| Crystal | Symmetry | Functional | Result | lab value |
|---|---|---|---|---|
| half-Heusler NbCoSb | F-43m | PET-OMAD-S (machine-learned potential) | G_VRH 47.10 GPa; Young's modulus E in the Hill approximation 128.2 GPa; C11 245.3 GPa; C12 108.8 GPa; C44 36.60 GPa; VRH Poisson's ratio 0.361 | - |
| B2 LiHg | - | PET-OMAD-S (machine-learned potential) | G_VRH 16.74 GPa; Young's modulus E in the Hill approximation 43.76 GPa; C11 45.55 GPa; C12 33.97 GPa; C44 32.85 GPa; VRH Poisson's ratio 0.307 | - |
| AgAlO2 | P63/mmc | PET-OMAD-S (machine-learned potential) | G_VRH 63.07 GPa; Young's modulus E in the Hill approximation 167.8 GPa; C11 295.7 GPa; C12 83.04 GPa; C13 68.64 GPa; C33 480.4 GPa | - |
| RbYS2 | R-3m | WC | G_VRH 29.17 GPa; Young's modulus E in the Hill approximation 72.33 GPa; C11 91.67 GPa; C12 24.87 GPa; C13 25.32 GPa | - |
| rocksalt barium oxide | - | DFT (PBEsol) | G_VRH 37.70 GPa; Young's modulus E in the Hill approximation 97.46 GPa; C11 136.6 GPa; C12 49.24 GPa; C44 34.16 GPa; highest Γ-point phonon frequency of the simulation cell 168.0 1/cm | shear modulus = 36.79 GPa (rock salt, 296 K, adiabatic, Hill average of single-crystal constants, ultrasonic pulse), C11 = 126.1 GPa (experimental value quoted from Madelung's handbook), C12 = 48.1 GPa (single crystal, 293 K, ultrasonic), C44 = 34.4 GPa (rocksalt) |
| TiMo₂B₆ | R-3m | PET-OMAD-S (machine-learned potential) | G_VRH 175.5 GPa; Young's modulus E in the Hill approximation 426.2 GPa; highest Γ-point phonon frequency of the simulation cell 874.5 1/cm; MoB₂–TiB₂ mixing energy (P6/mmm endmembers as reference) -23.69 meV/atom; VRH Poisson's ratio 0.214; aggregate compressional wave velocity VP 8.564 km/s | - |
| TlI | Fm-3m | DFT (PBEsol) | G_VRH 7.44 GPa; Young's modulus E in the Hill approximation 19.68 GPa; C11 48.27 GPa; C12 3.65 GPa; C44 2.78 GPa | - |
| ZnO | F-43m | PET-OMAD-S (machine-learned potential) | G_VRH 38.65 GPa; Young's modulus E in the Hill approximation 106.4 GPa; C11 169.5 GPa; C12 129.8 GPa; C44 60.18 GPa; highest Γ-point phonon frequency of the simulation cell 525.5 1/cm | ZnO (P63mc): shear modulus = 44.2 GPa; ZnO (hexagonal, P63mc): Young's modulus = 122 GPa (polycrystal, 293 K) |